Simulation summary

Q: What does r2SCAN give for Co3Te8 (space group R-3)?
A: The mean atomic volume is 23.5 Å3/atom.

Q: What does HSE06+D3 give for ordered MgSnAs0.5P1.5 (space group C2)?
A: The mean atomic volume is 24.5 Å3/atom.

Q: What does HSE06+D3 give for LuBiTe3 (space group R3m)?
A: The mean atomic volume is 31.4 Å3/atom.

As measured, K2BeF4 (Pnma) has a volume of 14.41 Å³/atom (diffraction).
Q: What does r²SCAN+rVV10 give for K2BeF4 (space group Pnma)?
A: The mean atomic volume is 13.9 Å3/atom.

Task: estimate the r2SCAN result for La2IrCu (space group P2_1/m).
Answer: mean atomic volume 24.5 Å3/atom

Task: estimate the r2SCAN result for BiSc3Te2 (space group R-3m).
Answer: mean atomic volume 26.2 Å3/atom

Q: What does r²SCAN+rVV10 give for ordered CdTe0.8S0.2 (space group R3m)?
A: The mean atomic volume is 32.6 Å3/atom.

In experiments on KBrF4 (I4/mcm), the volume is 17.61 Å³/atom (diffraction).
Q: What does HSE06+D3 give for KBrF4 (space group I4/mcm)?
A: The mean atomic volume is 17.4 Å3/atom.

In experiments on ZnGeN2 (Pna21), the volume is 11.40 Å³/atom (diffraction).
Task: estimate the r2SCAN result for orthorhombic ZnGeN2 (space group Pna2_1).
Answer: mean atomic volume 11.3 Å3/atom

Q: What does HSE06 give for Ba4GaTaO8 (space group Cmmm)?
A: The mean atomic volume is 15.6 Å3/atom.

Q: What does r²SCAN+rVV10 give for ErGeH (space group Cmcm)?
A: The mean atomic volume is 14.7 Å3/atom.

Task: estimate the r2SCAN result for La2Pd21P6 (space group Fm-3m).
Answer: mean atomic volume 15.7 Å3/atom

Q: What does r²SCAN+U give for Cu2Zn3(AsO4)4 (space group P1)?
A: The mean atomic volume is 12.4 Å3/atom.

Q: What does r2SCAN give for HfMnGe (space group P-62m)?
A: The mean atomic volume is 16.6 Å3/atom.

Q: What does rev-vdW-DF2 give for ordered ZrSe1.5S1.5 (space group Pm)?
A: The mean atomic volume is 22.8 Å3/atom.

Q: What does HSE06+D3 give for Bi4In2S9 (space group P-3c1)?
A: The mean atomic volume is 24.6 Å3/atom.

Task: estimate the HSE06 result for BeP2 (space group C2/c).
Answer: mean atomic volume 15.7 Å3/atom

Task: estimate the r²SCAN+rVV10 result for OsGa3 (space group P4_2/mnm).
Answer: mean atomic volume 17.7 Å3/atom

Task: estimate the r2SCAN result for Ca5GeSi2 (space group I4/mcm).
Answer: mean atomic volume 27.1 Å3/atom

Q: What does r2SCAN give for LaPt6B2 (space group R-3m)?
A: The mean atomic volume is 15.8 Å3/atom.

Task: estimate the r²SCAN+rVV10 result for GeNbTe6 (space group C2/m).
Answer: mean atomic volume 29.2 Å3/atom

Q: What does r²SCAN+rVV10 give for MgCd2Te3 (space group Imm2)?
A: The mean atomic volume is 34.2 Å3/atom.

Q: What does HSEsol give for Ag2HgSiTe2Se2 (space group P1) (non-spin-polarized)?
A: The mean atomic volume is 27.7 Å3/atom.

Task: estimate the r2SCAN result for Ba8Zr3Sb4O24 (space group I4/mmm).
Answer: mean atomic volume 14.7 Å3/atom